compound  symmetry  system  theory  result  experiment
Pd6AlSb2  P-62m  -  r²SCAN  (ρλ)_max (worst transport axis) 30.1 ×10⁻¹⁶ Ω m²  -
Cl4CrMg  C2/c  -  r2SCAN+U+rVV10  electron effective mass m* 8.30 mₑ  -
NbRh3Ti2  P4/mmm  -  r²SCAN  average Ti Bader charge 1.46 e; average Nb Bader charge 1.01 e; average Rh Bader charge -1.31 e  -
Pd15SnY4  P4/mmm  tin-119 Mössbauer spectra  r²SCAN  isomer shift (IS) at the Sn site relative to CaSnO3 or SnO2 1.74 mm/s; quadrupole splitting (QS) at the Sn site 0.21 mm/s; Vzz at the Sn nucleus -2.53 ×10²¹ V/m²; asymmetry parameter of the electric field gradient at Sn 0.00  -
InTi5  P-62m  -  r²SCAN  K0 110 GPa  -
LaOSbSe2  P4/nmm  -  HSE  calculated min. direct gap 0.15 eV; bandgap calculated with spin–orbit coupling (SOC) 0.00 eV  band gap = 1.0 eV (powder, diffuse reflectance)
NASICON-type O12P3RbZr2  -  -  r²SCAN  elastic stiffness constant C11 166 GPa; elastic stiffness constant C12 83.4 GPa; elastic stiffness constant C13 106 GPa; elastic stiffness constant C33 195 GPa; elastic stiffness constant C44 77.3 GPa; elastic stiffness constant C14 -14.1 GPa  -
ScHfCS  P-3m1  -  r²SCAN  ε2 at 3 eV excluding the intraband (Drude) term 9.4; ε2 at 5 eV excluding the intraband (Drude) term 7.9  -
AsN2Sr2  C2/m  -  r²SCAN  number of electrons in occupied 4s states per As atom 1.8; mean energy of the filled arsenic 4s states measured from the valence band edge -9.40 eV; number of electrons in occupied 4p states per As atom 4.9; mean energy of the filled arsenic 4p states measured from the valence band edge -1.28 eV; number of electrons in occupied 2p states per N atom 3.5; mean energy of the filled nitrogen 2p states measured from the valence band edge -7.10 eV  -
Bi2IO4Tb  P4/mmm  -  r²SCAN  avg. Bader vol. (Tb) 13.5 Å³; avg. Bader vol. (Bi) 20.5 Å³; avg. Bader vol. (O) 13.5 Å³; avg. Bader vol. (I) 40.2 Å³  -
HfGa  Cmcm  -  r²SCAN  Ga quadrupolar coupling magnitude 10.7 MHz; highest nuclear quadrupole resonance frequency of gallium 5.85 MHz  -
At2Ge  P-3m1  -  r2SCAN+rVV10 shifted to the HSE06 gap  refractive index at 589 nm (E ⊥ c) 3.99; n (E ∥ c, λ = 589 nm) 3.65  -